DFT results

Compound	Symmetry	Case	Theory	Remark	Calculated band gap [eV]	lab value
tetragonal Ru2TaSi	P4/mmm	-	HSE06	-	0.00	-
tetragonal RuCaO4	I41/a	biaxial ε_∥ = -0.5%, (001) plane	r²SCAN0	-	3.24	-
monoclinic Sc3Na2KSe6	Cm	-	HSE06	-	2.33	-
tetragonal zinc aluminum selenide	P-42m	-	r²SCAN	-	2.66	ZnAl2Se4 (I-4): band gap 3.52 eV (13 K, optical energy gap)
monoclinic Au2GaScO6	P2/m	-	HSE06	-	2.59	-
RbB2NbO6	R-3	-	evGW0@r²SCAN	-	4.64	-
trigonal TiCrSi3C5	P3m1	-	HSE06	-	0.87	-
orthorhombic LaIBr2	Cmc21	[100] axis strained uniaxially by +1%	HLE17	doubtful	1.22	-
ε-indium monoselenide	-	under biaxial strain of +2.4% in the (0001) plane, other dimensions fixed	HSE06+D3(BJ)	-	0.79	unstrained InSe (P-6m2): band gap 1.31 eV (4 K, near-band-edge photoluminescence peak)
Cr2MoFe	Fm-3m	on the lattice of V2MoFe	r²SCAN-L	-	0.00	-
trigonal PbCdTeO6	P312	-	r²SCAN0	-	3.45	-
tetragonal ZrCu4Te4	I-42m	-	HSE06	-	2.01	-
Zn3CdSSe2Te	Cm	-	DD-r²SCANH	-	2.12	-
trigonal ordered GaP0.5As0.25Sb0.25	P3m1	-	HSE06	-	0.29	-
monoclinic ordered SnS0.75Se0.25	C2/m	-	LDA	-	0.00	SnS0.75Se0.25 (alloy, orthorhombic, Pnma): smallest direct gap 1.2 eV (film, UV-Vis transmission)
rhombohedral Ta2BaAs2O11	R-3m	biaxial ε_∥ = -2.4%, (11-20) plane	HSE06	-	4.41	-